First-principles data

B4 MgSe, -3% biaxial strain parallel to (10-10) by PET-OMat-S (machine-learned potential) => mean atomic volume 26.1 Å^3/atom
BaSrBiSbO6 (No. 146) by HSE06 => mean atomic volume 15.2 Å^3/atom
Pd-In-Sn compound PdInSn (No. 65) by PET-MAD-S 1.6 (machine-learned potential) => mean atomic volume 21.5 Å^3/atom
MoNAs (No. 12) by HSE06 => mean atomic volume 13.5 Å^3/atom
fcc Pd by PET-MAD-S 1.6 (machine-learned potential) => mean atomic volume 14.9 Å^3/atom [experimental value: volume 14.75 Å³/atom (diffraction)]
zinc hafnium nitride ZnHfN2 (No. 122), +1.6% biaxial strain parallel to (001) by r2SCAN => mean atomic volume 13.6 Å^3/atom
Mn4Al4SiGe3 (I4mm) by HSE06 (remark: doubtful) => mean atomic volume 16.2 Å^3/atom
calcium aluminum telluride CaAl2Te4 (No. 97) by r2SCAN => mean atomic volume 32.1 Å^3/atom